| Crystal | Symmetry | System | measured | Method | Result |
|---|---|---|---|---|---|
| intermetallic CoPt3 | Cmmm | - | CoPt3 (Pm-3m): volume = 14.06 Å³/atom (diffraction) | PET-OMat-S (machine-learned potential) | volume 14.7 Å³/atom |
| Pu2O2S | P-3m1 | uniaxial ε_[0001] = +2.4%, ε_⊥ = 0 | - | HSE | net magnetic moment 2.00 μB/atom |